DFT results

GGA-PBEsol gives NbW2CoAl2 (space group Pmma) a Debye temperature from elastic constants of 286.0 K.
HSE06+D3(BJ) predicts that C6H4N2Se (space group P21/c) (at 1.5 GPa) has a lowest zone-center optical phonon frequency (negative if imaginary) of 37.22 1/cm.
r²SCAN predicts that CuCdAlO3 (space group Cm) has a formation energy per atom of -1.78 eV/atom.
AM05 predicts that ZrSiO4 (space group Cmmm) has an atomic volume of 10.3 Å3/atom. In the lab, ZrSiO4 (I41/amd) shows a volume of 10.88 Å³/atom (diffraction).
PBEsol+DMFT gives MnCoBi3 (space group Cmmm) (on the lattice of MnRhBi3) a largest lasting magnetic moment of any d shell in the paramagnetic regime of 3.922 Bohr magnetons and a largest instantaneous d-shell magnetic moment of 3.999 Bohr magnetons.
MACE-MPA-0 (machine-learned potential) gives Nb2Ni2In (space group P4/mbm) a Hill-averaged shear modulus G_H of 58.77 GPa, an E_Hill of 157.9 GPa, a second-order elastic constant C11 of 229.4 GPa, a second-order elastic constant C12 of 114.9 GPa, a second-order elastic constant C13 of 151.5 GPa and a second-order elastic constant C33 of 216.4 GPa.
HSE06+D3 predicts that C8H8ClNO6 (space group P-1) (at 2 GPa) has a longest H bond length in the first coordination shell of 1.084 Å and a relative volume change of -9.729 %.
HSE06+D3 gives C6H6S4 (space group P21) a calculated minimum vertical band gap of 2.324 eV.
r²SCAN gives LiVPO5 (space group Aem2) a ρ_calc of 3.238 g/cc, an average nearest-neighbor distance ⟨d_NN⟩ of 1.616 Å, a lattice constant a of 4.387 Å, a b-axis lattice constant of 8.776 Å, a c-axis length of 8.997 Å and a shortest interatomic distance involving V of 1.617 Å.
PBEsol+DMFT predicts that MgV3N (space group Pm-3m) (on the lattice of MgTi3N) has a largest lasting magnetic moment of any d shell in the paramagnetic regime of 1.111 Bohr magnetons, a largest instantaneous d-shell magnetic moment of 2.266 Bohr magnetons and a quasiparticle mass renormalisation of 2.225.
GGA-PBEsol predicts that ordered HgS0.75Se0.25 (space group P-4m2) has a Hill-averaged shear modulus G_H of 14.95 GPa, an E_Hill of 41.30 GPa, a second-order elastic constant C11 of 84.36 GPa, a second-order elastic constant C12 of 36.81 GPa, a second-order elastic constant C13 of 52.43 GPa and a second-order elastic constant C33 of 68.11 GPa.
vdW-DF3-opt2 predicts that Mo3S4Te2 (space group P3m1) has a formation energy per atom of -0.71 eV/atom.
r2SCANh predicts that Ag2HgSiSSe3 (space group Cm) has a calculated band-gap energy of 1.08 eV.
GGA-PBEsol predicts that BaB2HfO6 (space group R-3) has a Debye temperature from elastic constants of 387.7 K.
GGA-PBEsol gives NaSrHfNbO6 (space group F-43m) (+1% biaxial strain in the (001) plane) (remark: doubtful) a directionally averaged hole effective mass (harmonic mean) of 1.462 mₑ.
SevenNet-l3i5 (machine-learned potential) predicts that Sn4CGe3 (space group P3m1) has a compression modulus of 54 GPa.